{"formula": "W7Si", "sg": "I4/mmm", "case": "on the lattice of Ta7Si", "xc": "r2SCAN", "mean density of states in a window of roughly ±0.2 eV centred on EF [states/eV per atom]": 0.529}
{"formula": "SrHfSe3", "sg": "Amm2", "xc": "SCAN0", "calculated band gap Eg [eV]": 1.86}
{"formula": "ScAl4N5", "sg": "Imm2, orthorhombic", "xc": "r2SCAN", "E_form [eV/atom]": -1.65}
{"formula": "K2MgCl2I2", "sg": "I4/mmm, tetragonal", "case": "1.5 GPa", "xc": "AM05", "calculated min. direct gap [eV]": 3.775}
{"formula": "SrLi2Cu", "sg": "Cmcm", "xc": "SOGGA", "remark": "doubtful", "mean density of states in a window of roughly ±0.2 eV centred on EF [states/eV per atom]": 0.464}
{"formula": "TiV2CrC4", "sg": "R3m", "case": "+1.5% biaxial strain in the (0001) plane", "xc": "PBEsol", "mean density of states in a window of roughly ±0.2 eV centred on EF [states/eV per atom]": 0.563, "strain-induced change in total energy [meV atom⁻¹]": 7.612, "average in-plane normal stress (+ tensile, − compressive) [GPa]": 8.761}
{"formula": "PbZn7S7Se", "sg": "P3m1, trigonal", "xc": "mTASK", "average electron effective mass [m0]": 1.21}
{"formula": "NiAuAg4", "sg": "P4/mmm, tetragonal", "xc": "PET-OMat-S (machine-learned potential)", "E_form [eV/atom]": 0.31}
{"formula": "PtMn", "sg": "P4/mmm", "case": "+1% biaxial strain in the (100) plane", "xc": "MS-PBEl", "magnetic moment [μ_B/atom]": 0.00}
{"formula": "SnTeS4", "sg": "P-1, triclinic", "case": "(100) in-plane biaxial strain of +1%", "xc": "r2SCAN+D3(BJ)", "harmonic mean of the directional hole effective masses [m0]": 0.950, "strain-induced change in total energy [meV atom⁻¹]": 0.510, "average in-plane normal stress (+ tensile, − compressive) [GPa]": 0.397}
{"formula": "PtRh3Al4", "sg": "Im-3m", "case": "on the lattice of PtNi3Al4", "xc": "HSE06", "calculated band gap Eg [eV]": 0.00}
{"formula": "W4ReMo3Sn4", "sg": "Amm2, orthorhombic", "case": "(100) in-plane biaxial strain of -1.5%", "xc": "HSE06", "mean density of states in a window of roughly ±0.4 eV centred on EF [states/eV per atom]": 0.305, "strain-induced change in total energy [meV atom⁻¹]": 10.26, "average in-plane normal stress (+ tensile, − compressive) [GPa]": -6.287}
{"formula": "Au3In2", "sg": "R-3m, rhombohedral", "xc": "PBEsol", "V/N [Å³/atom]": 21.5}
{"formula": "Cs2Ca2PAs", "sg": "P4mm", "xc": "PBEsol+D3(BJ)", "E_form [eV/atom]": -0.91}
{"formula": "Sb (elemental antimony)", "sg": "Im-3m, cubic", "case": "1 GPa", "xc": "GW (G0W0 from PBE)", "mean density of states in a window of roughly ±0.2 eV centred on EF [states/eV per atom]": 0.598, "mean Fermi velocity ⟨vF⟩ [10⁵ m/s]": 14.78}
{"formula": "Ni6CuCo", "sg": "P4/mmm, tetragonal", "xc": "PBEsol", "E_form [eV/atom]": 0.01}
{"formula": "WCo4Ti5", "sg": "P4/mmm, tetragonal", "xc": "r2SCAN", "remark": "doubtful: the cells may be in different spin or electronic states, so their differences needn't come from the stated change", "mean density of states in a window of roughly ±0.2 eV centred on EF [states/eV per atom]": 0.972}
{"formula": "Pb2ZnS2Se", "sg": "Cmc21", "case": "-1.5% biaxial strain in the (001) plane, other dimensions held", "xc": "N12-SX", "calculated band gap Eg [eV]": 1.59}
{"formula": "BeCd4S5", "sg": "R3m, rhombohedral", "xc": "r2SCAN", "V/N [Å³/atom]": 23.3}
{"formula": "Ni5FeCo4", "sg": "P4/mmm", "xc": "rVV10", "magnetic moment [μ_B/atom]": 1.26}
{"formula": "Cd2HgSnTe4", "sg": "P1, triclinic", "xc": "r2SCAN", "E_form [eV/atom]": -0.33}
{"formula": "Sc5InN6", "sg": "P4/mmm", "case": "-3% biaxial strain in the (001) plane, other dimensions held", "xc": "PBEsol", "strain-induced change in total energy [meV atom⁻¹]": 36.77, "average in-plane normal stress (+ tensile, − compressive) [GPa]": -18.62}
{"formula": "TaCoGa2", "sg": "Cmcm, orthorhombic", "xc": "r2SCAN", "remark": "doubtful: two programs disagree under PBEsol", "lattice parameter c [Å]": 6.230}
{"formula": "LuB2C2", "sg": "P4/mbm, tetragonal", "observed": "volume 9.76 Å³/atom (diffraction)", "xc": "PET-MAD-S 1.6 (machine-learned potential)", "V/N [Å³/atom]": 9.8}
{"formula": "Ni2Cu4Al9", "sg": "P-3m1, trigonal", "xc": "HSE06", "mean density of states in a window of roughly ±0.4 eV centred on EF [states/eV per atom]": 0.182}
{"formula": "C28H32CdO9", "sg": "C2", "case": "at 1.5 GPa", "xc": "r2SCAN+D3(BJ)", "average electron effective mass [m0]": 2.88}
{"formula": "PbTiTeO6", "sg": "P-6c2, hexagonal", "xc": "MACE-MPA-0 (machine-learned potential)", "remark": "without LO-TO splitting", "highest-frequency Γ mode without LO–TO splitting [cm^-1]": 683}
{"formula": "InAl5P6", "sg": "C222, orthorhombic", "case": "(001) in-plane biaxial strain of -0.75%", "xc": "r2SCAN", "cell length a [Å]": 5.495, "unit-cell edge length b [Å]": 16.49, "lattice parameter c [Å]": 5.582, "density ρ [g/cm³]": 2.859, "average distance from each atom to its closest neighbor [Å]": 2.377, "shortest bond length from P to its first coordination sphere [Å]": 2.360}
{"formula": "SnZrVTe6", "sg": "Cm, monoclinic", "xc": "r2SCAN+rVV10", "E_form [eV/atom]": -0.52}
{"formula": "LiBa4Ta3O12", "sg": "Im-3m, cubic", "xc": "PBEsol", "E_form [eV/atom]": -3.05}
{"formula": "HfSn3S6Se2", "sg": "P3m1, trigonal", "case": "(10-10) in-plane biaxial strain of +1.5%", "xc": "r2SCAN+rVV10", "calculated band gap Eg [eV]": 0.67}
{"formula": "Zr2MnS4", "sg": "Fd-3m", "case": "spins alternating (001) planes", "xc": "LDA", "remark": "doubtful: it includes the strain energy of another functional's geometry", "energy relative to the FM-initialized state [meV per Mn atom]": 16.89}